When NiCO3 (R-3c) is measured, the ordered moment is 1.9 μB (for Ni, at 4.5 K, by neutron diffraction, on a powder).
Q: What does vdW-DF3-opt2 give for NiCO3 in R-3c?
A: The spin magnetic moment μS on the nickel atom is 1.52 μB.